DFT results

Pt5Y (F-43m) / BLYP / calculated band gap: 0.00 eV
γ-copper iodide / rSCAN / volume: 27.2 Å³ per atom; vs experimental value: volume 27.74 Å³/atom (diffraction)
F4SSe3Zn4 (P1) / HSE06 / calculated band gap: 2.58 eV
LiRu3Si2 (P4/mmm), constrained to the Ru3ZnSi2 lattice / r2SCAN / resistivity times mean free path, ρλ (along c): 17.47 10⁻¹⁶ Ω m²
CaMgAl (Imma) / r2SCAN / lattice constant a: 5.906 Å / lattice constant b: 5.953 Å / lattice constant c: 8.293 Å / density: 2.081 g/cm³ / mean distance to the nearest neighbour: 3.102 Å
AlFeLa2O6 (I4/m), +3% (001) biaxial strain, out-of-plane dimension fixed / HISS (remark: not the ground state; without LO-TO splitting) / highest zone-center phonon: 727 cm⁻¹
Ba5O15V4 (P-3m1) / HSE06 / calculated band gap: 2.65 eV
MgK2ZnF6 (Fm-3m) / r2SCAN / lowest optical phonon at the zone centre (negative if imaginary): 81.74 cm⁻¹ / mean electronic relative permittivity: 2.126 / long-wavelength refractive index (mean over directions): 1.458 / birefringence (extraordinary less ordinary index): 0.000
NiIn (P6/mmm), on the lattice of CuIn / PET-OMat-S (machine-learned potential) / lowest optical phonon at the zone centre (negative if imaginary): 74.50 cm⁻¹
Ge2Si2WZr (P4mm) / PBEsol (remark: without LO-TO splitting) / highest zone-center phonon: 356 cm⁻¹
Cu3Au-type Cu3Pt, +2.4% (001) biaxial strain, out-of-plane dimension fixed / MEAM (force field) (remark: without LO-TO splitting) / highest zone-center phonon: 178 cm⁻¹
Ba3Zn (P4/mmm) / PET-MAD-S 1.6 (machine-learned potential) / volume: 47.7 Å³ per atom
clinopyroxene magnesium metagermanate (C2/c) / r2SCAN / mean electronic relative permittivity: 3.167 / long-wavelength refractive index (mean over directions): 1.780; vs experimental value: MgGeO3 (phase not stated): refractive index 1.741 (at 589 nm, least principal value)
ordered Mg0.5Cd0.25Hg0.25Te (P3m1) / HSE06 / lowest optical phonon at the zone centre (negative if imaginary): 23.32 cm⁻¹
Ag2CdGeSeTe3 (Cm), +2% axial strain along [100] at fixed cross-section / r2SCAN / lowest optical phonon at the zone centre (negative if imaginary): 28.70 cm⁻¹
AgNb2 (C2/m) / optB88-vdW / calculated band gap: 0.00 eV
ScAl3N4 (P3m1), -0.5% biaxial strain in the (0001) plane / HSE06 / calculated band gap: 4.20 eV
CaOSnY2 (P4/mmm) / PBEsol / elastic constant C33: 125.2 GPa / elastic constant C44: 48.20 GPa / Drude plasma energy (mean over directions): 4.183 eV / Drude plasma energy (in the basal plane): 4.217 eV / Drude plasma energy (along c): 4.114 eV / resistivity times mean free path, ρλ (mean over directions): 12.96 10⁻¹⁶ Ω m²
GaNVZr2 (Cmc21) / PET-OMat-S (machine-learned potential) / formation energy: -0.90 eV per atom
O2Sc2Se (P-3m1), -3% axial strain along [0001] at fixed cross-section / SevenNet-l3i5 (machine-learned potential) / lowest optical phonon at the zone centre (negative if imaginary): 131.3 cm⁻¹
ordered In0.25Al0.75P0.75Sb0.25 (Amm2), constrained to the GaAl3P3Sb lattice / M05-2X / calculated smallest direct gap: 2.696 eV
CrLu2O6 (I-42m), constrained to the Lu2MoO6 lattice / PET-MAD-S 1.6 (machine-learned potential) / lowest optical phonon at the zone centre (negative if imaginary): 73.42 cm⁻¹
Au4Ti (I4/m) / HISS / volume: 16.8 Å³ per atom
Li2CdSiSe4 (I-4) / r2SCAN (remark: without LO-TO splitting) / highest zone-center phonon: 411 cm⁻¹